With r²SCAN, we obtain for ordered Sr1.75Ca0.25As [R3m] a calculated bandgap energy of 0.00 eV.
Calculations on CaSiO2S [P4mm] with r²SCAN yield a calculated bandgap energy of 1.72 eV.
With HSE06, we obtain for In4GaP3Sb2 [Imm2] a calculated bandgap energy of 0.42 eV.
With DD-RSH-CAM, we obtain for As4Se3SCl4 [Cm] a calculated bandgap energy of 1.92 eV.
With r²SCAN, we obtain for ordered Mg0.2Cd0.8Te [R3m] (+2.25% axial strain along [1-100] at fixed cross-section) a calculated bandgap energy of 1.28 eV.
Calculations on AlIn2AgF6 [Fm-3m] with rMS-RPBEl yield a calculated bandgap energy of 3.26 eV.
Calculations on Li3Ti3Ir3SnSi2 [Imm2] with r²SCAN yield a calculated bandgap energy of 1.25 eV.
Calculations on TaPd [P4/nmm] (-3% biaxial strain in the (001) plane) with PBEsol yield a calculated bandgap energy of 0.00 eV.
With RS-DDH, we obtain for SrTe (strontium monotelluride) [P63/mmc] a calculated bandgap energy of 2.83 eV. Experiment gives SrTe (Fm-3m) a smallest direct gap of 3.6 eV (optical spectroscopy).
With PBEsol, we obtain for WMo5Nb4Ta2 [Cm] a calculated bandgap energy of 0.00 eV.
Calculations on ScGaAl2N4 [P4mm] (at 2 GPa) with HSE06 yield a calculated bandgap energy of 1.88 eV.
Calculations on ordered AlP0.25As0.75 [Amm2] (under an applied pressure of 6 GPa) with SCAN0 yield a calculated bandgap energy of 2.73 eV.
Calculations on Hg3Al3Sb3SO2 [Cm] with HSE06 yield a calculated bandgap energy of 1.11 eV.
Calculations on Rh2PtInB [P4/mmm] (on the lattice of Rh2NiInB) with HSE06 yield a calculated bandgap energy of 0.00 eV.
With PBEsol+DMFT, we obtain for Heusler GaCo2Fe (+1.6% isotropic strain within the (001) plane) a calculated bandgap energy of 0.00 eV. Experimentally, unstrained GaCo2Fe (Fm-3m) has a band gap of 0 eV (metallic, no gap).
With HSE06, we obtain for PtSnS2Se2 [P3m1] a calculated bandgap energy of 1.12 eV.